Simulation summary

At the PBE level, Cd$_{3}$In in Pm-3m shows an atomic volume of 23.9 Å³ per atom.
At the PBEsol level, cubic SZn shows an atomic volume of 19.3 Å³ per atom. Measurements on it find a volume of 19.78 Å³/atom (diffraction).
At the PBE level, GeAs2S2Te2 in Imm2 shows an atomic volume of 27.4 Å³ per atom.
At the PBEsol level, In3GaP4 in Amm2 (+0.75% biaxial strain in the (001) plane) shows an atomic volume of 24.2 Å³ per atom.
According to PBE, Co$_{4}$Hf$_{4}$Si$_{7}$ in I4/mmm ((001) in-plane biaxial strain of -3%) has an atomic volume of 13.3 Å³ per atom.
According to GFN1-xTB (tight binding), PbSe in Cmcm (at 2 gigapascals) (remark: doubtful: it relaxed to a cell whose proportions differ from the given one's by over 8%) has an atomic volume of 25.1 Å³ per atom. In the lab, PbSe (Fm-3m) at ambient pressure shows a volume of 28.45 Å³/atom (120 K, diffraction).
At the PBEsol level, CuO$_{4}$Rh$_{2}$ in Fd-3m ((001) in-plane biaxial strain of +1%) shows an atomic volume of 11.0 Å³ per atom. In experiments on unstrained CuO4Rh2 (I41/amd), the volume is 10.76 Å³/atom (295 K, diffraction).
According to SevenNet-l3i5 (machine-learned potential), O$_{9}$Sr$_{3}$Ti$_{2}$Zr in P4/mmm has an atomic volume of 13.2 Å³ per atom.
At the PBE+D3(BJ) level, AgBr$_{2}$F$_{2}$Sb in P4mm shows an atomic volume of 21.2 Å³ per atom.
According to PBE, CoGe$_{6}$Ni$_{2}$ in I4/mmm has an atomic volume of 15.6 Å³ per atom.
At the PBEsol level, BiSbTl$_{2}$ in P4/mmm (uniaxial strain ∥ [001]: -1%) shows an atomic volume of 28.9 Å³ per atom.
According to LDA, Ba$_{3}$O$_{9}$W$_{2}$ in R-3c has an atomic volume of 14.1 Å³ per atom. Measurements on Ba3O9W2 (R-3c) find a volume of 14.80 Å³/atom (diffraction).